Calculated properties

* tetragonal ZrCoNiSi₂ (I4̄m2, tetragonal), Hf_Zr center, 1 in 5: PBEsol N(E) within ~0.4 eV of EF 0.652 states/eV per atom, spin polarization near the Fermi level 1.72 %, maximum local spin moment 0.395 μB
* orthorhombic ordered Ga₀.₈Al₀.₂Sb (Imm2, orthorhombic), (100) facet, 4.4 Å film: PBE ionization potential (IP) 4.88 eV
* tetragonal Ag₂S (silver sulfide) (P4₃2₁2, tetragonal), (100) facet, 4.5 Å film: r2SCAN+SOC E_vac − E_CBM 4.30 eV [measured: Ag2S (P21/c): electron affinity = 3.66 eV]
* Hg3Zn2CdS3Se3 (P31m), neutral Hg-on-Se antisite, 36-atom cell, from the pure elements: r²SCAN defect formation enthalpy ΔHf 2.78 eV
* triclinic TaNbO₅ (P1̄, triclinic): HSE06@PBE computed energy band gap 4.77 eV
* tetragonal ordered Mg₀.₇₅Zn₀.₂₅O (I4/mmm, tetragonal), (100) facet, 10.7 Å film: revPBE computed energy band gap 2.35 eV
* LiGaSe2 (R3m): MS2 (remark: doubtful: it includes the strain energy of another functional's geometry) formation energy per atom -0.84 eV per atom
* trigonal ordered In₀.₅Ga₀.₅Sb (P3m1, trigonal): PBEsol bulk modulus K 47 GPa
* Al5GaSe6, sheet: PBE average distance from each atom to its closest neighbor 2.467 Å, height difference Δz between the highest and lowest atoms 4.897 Å, cell parameter a 6.551 Å, mean separation ⟨d⟩ between aluminum and its 4 closest neighbors 2.494 Å
* hexagonal ThCu₂ (P6/mmm, hexagonal), Co_Cu center, 8.33% Co: r²SCAN N(E) within ~0.4 eV of EF 0.693 states/eV per atom
* BiSbSeTe2, sheet: LDA (remark: doubtful: it includes the strain energy of another functional's geometry) formation energy per atom -0.15 eV per atom
* orthorhombic PbSbO₂Cl (Cmcm, orthorhombic), (100) facet, 8.5 Å film: PBE E_vac − E_CBM 4.41 eV
* rock-salt rubidium hydride (Fm3̄m, cubic), V_H⁰ center, 32-atom cell: PBEsol cell spin magnetic moment 1 μB, maximum local spin moment 0.014 μB
* zinc-blende aluminum antimonide, (110) facet, 13.1 Å film: PBE ionization potential (IP) 4.82 eV [measured: ionisation energy = 5.22 eV ((110) face)]
* rhombohedral ordered AlP₀.₇₅As₀.₂₅ (R3m, rhombohedral), S_P center (site 2 of 3), 1 in 12: MACE-MPA-0 (machine-learned potential) substitution energy -0.24 eV
* rhombohedral NbSiC₂ (R3m, rhombohedral), (112̄0) facet, 8.0 Å film: r²SCAN N(E) within ~0.2 eV of EF 0.249 states/eV per atom
* Sn (Fm-3m), (111) surface, 5.6 Å film: PBEsol workfunction 4.05 eV [measured: Sn (A5, I41/amd): work function = 4.31 eV (photoelectric)]
* tetragonal ZrSnO₄ (I4₁/amd, tetragonal): LAK computed energy band gap 3.19 eV
* HfZrSe4 (C2/m): PBE+D3(BJ) cell parameter a 13.72 Å, unit-cell parameter b 3.730 Å, c 6.449 Å, crystal density 6.674 g/cm3, average distance from each atom to its closest neighbor 2.669 Å, β angle of the conventional unit cell 118.0 deg
* orthorhombic ordered Zr₀.₅Ti₀.₅Si₂ (F222, orthorhombic), (110) facet, 8.6 Å film: PBE workfunction 3.98 eV
* GeSi3 (C2): PBEsol N(E) within ~0.2 eV of EF 0.107 states/eV per atom
* thortveitite-type magnesium pyroarsenate, (110) facet, 5.2 Å film: r²SCAN (remark: doubtful: it includes the strain energy of another functional's geometry) E_surf 0.74 J/m2
* ZrO₂ (zirconia), (010)-oriented slab, about 10 Å thick, with Se for the outermost O: r²SCAN E_vac − E_CBM 4.62 eV
* HfTi3N4 (Cmmm), O substituting for N (next to 1 Hf and 5 Ti), 6.25% O: r²SCAN cell parameter a 6.107 Å, unit-cell parameter b 8.638 Å, c 3.067 Å, mean distance between the dopant and its 6 nearest neighbours 2.258 Å, volumetric strain based on volume per atom 0.276 %
* cubic PbGe (F4̄3m, cubic), (110) facet, 11.4 Å film: PBEsol+D3 (remark: doubtful) N(E) within ~0.2 eV of EF 0.253 states/eV per atom
* CoGa3 (P42/mnm), (100) surface, 6.3 Å film: MACE-MPA-0 (machine-learned potential) E_surf 1.36 J/m2
* trigonal InAlPAs (P3m1, trigonal), Al_P⁰ center (next to 3 Al and 1 In), 36-atom cell: r²SCAN mean outward relaxation of the nearest neighbours around the defect 0.154 Å, max. displacement of host atoms 0.184 Å
* wurtzite cadmium selenide (P6₃mc, hexagonal): r²SCAN computed Eg^dir 1.032 eV [measured: band gap = 1.7 eV (hexagonal)]
* hexagonal Li₉Si₄ (P6₃/mmc, hexagonal): PBE+D3(BJ) computed energy band gap 0.00 eV
* tetragonal LiTi₂O₄ (I4₁/amd, tetragonal), V_Li⁰ center, 28-atom cell: PBEsol N(E) within ~0.4 eV of EF 0.287 states/eV per atom
* rock-salt NaCl (Fm-3m): LDA formation energy per atom -2.11 eV per atom [measured: formation enthalpy = -2.14 eV/atom (NaCl type, 298 K)]
* monoclinic CoNi₂Sn₂S₂ (C2/m, monoclinic): r²SCAN magnetic moment per atom 0.22 Bohr magnetons per atom